First-principles data

beta-silicon carbide
functional: SCAN
remark: doubtful: it includes the strain energy of another functional's geometry
formation energy per atom: -0.34 eV per atom
experiment: formation enthalpy = -0.338 eV/atom (β, cubic, 298 K)

Ga$_{3}$Al$_{3}$NP$_{5}$ [Cm, monoclinic], +3% uniaxial strain along [010], other dimensions held
functional: MACE-MPA-0+D3(BJ) (machine-learned potential)
ΔE vs. the undeformed cell: 7.254 meV/atom
uniaxial tensile stress (negative in compression): 4.051 GPa

CuGe3Te4 [Cmmm], +0.8% uniaxial strain along [001]
functional: LDA
electronic DOS in a window of about ±0.2 eV centered on the Fermi energy: 0.384 states/eV per atom
ΔE vs. the undeformed cell: 0.374 meV/atom
uniaxial tensile stress (negative in compression): 0.636 GPa

cubic magnesium stannide
functional: WC
formation energy per atom: -0.23 eV per atom
experiment: formation enthalpy = -76.57 kJ/mol

GeSiO$_{4}$ [P2$_{1}$, monoclinic]
functional: PBEsol
remark: doubtful: it includes the strain energy of another functional's geometry
formation energy per atom: -2.19 eV per atom

MnN (manganese mononitride) [I$\bar{4}$m2, tetragonal]
functional: PBE
magnetic moment per atom: 0.00 μ_B/atom

Ti$_{2}$TaNbSi$_{2}$Ge$_{2}$ [Pmm2, orthorhombic], +2% biaxial strain in the (010) plane, other dimensions held
functional: PBEsol
remark: doubtful: it includes the strain energy of another functional's geometry
ΔE vs. the undeformed cell: 25.84 meV/atom

PbI2, sheet
functional: LDA
orientationally averaged effective hole mass (harmonic average): 0.996 m₀
mean 2D Young's modulus: 14.27 N/m

In (indium) [R$\bar{3}$m, rhombohedral]
functional: PBEsol
average volume per atom: 26.1 Å^3/atom
experiment: In (I4/mmm): volume = 25.49 Å³/atom (diffraction)

Zr$_{3}$TiGaAl$_{3}$ [Pm, monoclinic]
functional: PBEsol
Fermi-level density of states: 0.758 states/eV per atom

Nb$_{3}$MoS$_{8}$ [Pmm2, orthorhombic]
functional: GFN1-xTB (tight binding)
remark: doubtful: it relaxed to a cell whose proportions differ from the given one's by over 8%
calculated E$_{gap}$: 0.00 eV

Tl2Ba2CuO6 [I4/mmm], +2.25% biaxial strain in the (100) plane
functional: MACE-MPA-0 (machine-learned potential)
average volume per atom: 17.2 Å^3/atom
experiment: unstrained Tl2Ba2CuO6 (Cmce): volume = 15.87 Å³/atom (diffraction)

Hf$_{6}$AlSiC$_{4}$ [P$\bar{6}$m2, hexagonal], on the lattice of Ti6AlSiC4
functional: revPBE
electronic DOS in a window of about ±0.4 eV centered on the Fermi energy: 0.256 states/eV per atom

TaMoCuAl$_{5}$ [P4/mmm, tetragonal], -2% biaxial strain in the (001) plane
functional: r2SCAN
average volume per atom: 14.5 Å^3/atom

Zn$_{3}$S$_{2}$Te [I$\bar{4}$m2, tetragonal]
functional: HSEsol
calculated E$_{gap}$: 1.94 eV

TiTaAl$_{2}$ [Amm2, orthorhombic], +2% biaxial strain in the (010) plane
functional: PBEsol
unit-cell parameter a: 2.857 angstrom
unit-cell edge length b: 5.548 angstrom
lattice constant c: 25.09 angstrom
crystallographic density D$_{x}$: 7.084 g/cm³
mean nearest-neighbour (NN) spacing: 2.772 angstrom
shortest Al–X distance (X in the first shell): 2.767 angstrom